DFT results

Formula & Symmetry & Method & Remark & Heat of formation [eV per atom] & measured \\
\hline
Hg$_{2}$SeTe & C2/m, #12 & LDA & doubtful: it includes the strain energy of another functional's geometry & -0.02 & - \\
SrPbF$_{4}$ & P4/mmm, #123 & PW91 & - & -3.17 & - \\
PbSiGe$_{2}$ & P$\bar{4}$m2, #115 & PBE & - & 0.21 & - \\
InAlS$_{3}$ & R$\bar{3}$, #148 & PET-OMAD-S (machine-learned potential) & - & -0.83 & - \\
Ga$_{6}$PAs$_{5}$ & P3m1, #156 & PET-OMAD-S (machine-learned potential) & - & -0.32 & - \\
Ge$_{5}$SeTe$_{4}$ & R3m, #160 & PBEsol & - & 0.06 & - \\
ScV$_{2}$N$_{2}$I & P$\bar{6}$m2, #187 & PBEsol & - & -0.90 & - \\
LaCo2B2 & I4/mmm & PBE & doubtful: it includes the strain energy of another functional's geometry & -0.48 & - \\
LiGa & Fd-3m & PET-OMat-S (machine-learned potential) & - & -0.33 & formation enthalpy = -69 kJ/mol (by direct reaction calorimetry) \\
Fe$_{3}$CoPd$_{3}$Ni$_{5}$ & Pmm2, #25 & MACE-MPA-0 (machine-learned potential) & - & -0.04 & - \\
Tl2SbBi & P4/mmm & LDA & - & 0.03 & - \\
La$_{3}$V$_{3}$Tl$_{2}$C$_{2}$ & P$\bar{4}$m2, #115 & PET-OMat-S (machine-learned potential) & - & 0.10 & - \\
NbWTe4 & Cm & RPBE & doubtful: it includes the strain energy of another functional's geometry & -0.23 & - \\
MoTaN$_{2}$ & Pnnm, #58 & WC & doubtful: it includes the strain energy of another functional's geometry & -0.90 & - \\
LuAg$_{2}$GaO$_{4}$ & P1, #1 & LDA & doubtful: it includes the strain energy of another functional's geometry & -1.91 & - \\
AuCuCl$_{2}$ & P3m1, #156 & SCAN & doubtful: it includes the strain energy of another functional's geometry & -0.21 & - \\